Ba<sub>2</sub>LaO<sub>6</sub>Ru (space group R-3), -1% uniaxial strain along [0001] by DFT (r2SCAN) (remark: not the ground state) -> maximum site-projected spin moment 1.817 μ_B, ΔE vs. the undeformed cell 0.560 meV atom⁻¹, longitudinal stress in uniaxial tension (+) or compression (−) -1.150 GPa; vs lab value: unstrained Ba2LaO6Ru (P-1): ordered moment 1.96 μB (powder, for Ru, neutron diffraction)
AlInLi<sub>2</sub>Te<sub>4</sub> (space group I-4) by PET-MAD-S 1.6+D3(BJ) (machine-learned potential) -> VRH shear modulus G 13.32 GPa, VRH Young's modulus 34.54 GPa, single-crystal elastic constant C11 38.75 GPa, single-crystal elastic constant C12 20.50 GPa, single-crystal elastic constant C13 24.07 GPa, single-crystal elastic constant C33 41.04 GPa
Cd4SSeTe2 (space group R3m, no. 160), biaxially strained by +1% in the (0001) plane by mBEEF -> computed bandgap 0.69 eV
AgAu<sub>2</sub>In<sub>2</sub>Pd (space group C2) by DFT-PBEsol -> cell volume per atom 17.7 Å3/atom